## monoclinic Na₂LaScSeS₃ in Pm, (010) in-plane biaxial strain of +2%
r²SCAN results
volume: 24.3 Å³ per atom

## rhombohedral ordered Sn₀.₆Si₀.₃Ge₀.₁ in R3m
HSE results
calculated band gap: 0.16 eV

## MgLuAlO4 in Imma, +2% uniaxial strain along [010]
r²SCAN results
lowest optical phonon at the zone centre (negative if imaginary): 72.35 cm⁻¹
mean electronic relative permittivity: 3.345
long-wavelength refractive index (mean over directions): 1.829

## trigonal NbPt₂S₂Se₄ in P3m1
r2SCAN+rVV10 results
calculated band gap: 0.00 eV

## cubic LiYPdSn in F4̄3m
SevenNet-0 (machine-learned potential) results
lowest optical phonon at the zone centre (negative if imaginary): 99.83 cm⁻¹

## monoclinic BaSr₃AsSbBr₂ in Pm
PET-MAD-S 1.6 (machine-learned potential) results
volume: 36.5 Å³ per atom

## triclinic Ru₃As₇P₅ in P1
CAM-B3LYP results
volume: 17.7 Å³ per atom

## monoclinic tin(II) bromide in C2/m
r2SCAN+rVV10 results
remark: without LO-TO splitting
highest zone-center phonon frequency: 166 cm⁻¹

## trigonal ordered CdS₀.₅Te₀.₅ in P3m1
GGA-PBEsol results
lowest optical phonon at the zone centre (negative if imaginary): 22.76 cm⁻¹

## hexagonal La2O3 in P-3m1, +3% uniaxial strain along [11-20], other dimensions held
r2SCAN+D3(BJ)-ATM results
mean electronic relative permittivity: 4.433
long-wavelength refractive index (mean over directions): 2.106
measured: unstrained La2O3 (P-3m1): electronic permittivity 4 (refractive index squared), refractive index 2.03 (at 589 nm, only one index listed)

## TaRuAl in P-62m
MS1 results
volume: 15.4 Å³ per atom

## monoclinic CoFI in P2₁/m
rVV10 results
lowest optical phonon at the zone centre (negative if imaginary): 64.60 cm⁻¹

## tetragonal Ti₃Fe₂Ga in P4/mmm
LDA results
density of states within about 0.2 eV of the Fermi level: 0.660 states/eV per atom

## trigonal ordered Mg₀.₅Zn₀.₅S₀.₂₅Se₀.₇₅ in P3m1, uniaxial ε_[112̄0] = +2%, ε⊥ = 0
B1WC results
calculated band gap: 2.47 eV

## orthorhombic Sr₂CdAsSb in Cmc2₁
GGA-PBEsol results
calculated smallest direct gap: 0.369 eV

## orthorhombic BeZn₃Se₃Te in Pmm2
GGA-PBEsol results
lowest optical phonon at the zone centre (negative if imaginary): 49.61 cm⁻¹

## tetragonal CdY₂ScN in P4/mmm
GGA-PBEsol results
formation energy: -0.98 eV per atom

## PdSnF6 in R-3, +1.5% biaxial strain in the (0001) plane, other dimensions held
PET-MAD-S 1.6 (machine-learned potential) results
remark: without LO-TO splitting
highest zone-center phonon frequency: 524 cm⁻¹

## monoclinic SrLaO₄ in Cm, (100) in-plane biaxial strain of +0.75%
SOGGA results
volume: 15.8 Å³ per atom

## TlCdRhCl6 in P312, +1% biaxial strain in the (10-10) plane
GGA-PBEsol results
volume: 27.8 Å³ per atom

## zinc-blende indium phosphide in F4̄3m, +2% biaxial strain parallel to (110), zero out-of-plane strain
GGA-PBEsol results
remark: without LO-TO splitting
highest zone-center phonon frequency: 282 cm⁻¹
measured: unstrained InP (zinc blende (B3), F-43m): highest zone-centre phonon 306.9 cm⁻¹ (confocal micro-Raman)

## orthorhombic TaMoIr₂ in Pmmm
r²SCAN results
resistivity at 300 K: 12.0 μΩ cm

## rhombohedral ordered Sc₀.₆₂₅In₀.₃₇₅N in R3̄m
GGA-PBEsol results
elastic Debye temperature: 651.0 K

## rhombohedral LaTaAs₂ in R3̄m
r²SCAN results
density of states within about 0.2 eV of the Fermi level: 0.393 states/eV per atom
mean Fermi velocity: 4.210 10⁵ m/s
Drude plasma energy (mean over directions): 3.072 eV
Drude plasma energy (in the basal plane): 3.269 eV
Drude plasma energy (along c): 2.636 eV
resistivity times mean free path, ρλ (mean over directions): 23.94 10⁻¹⁶ Ω m²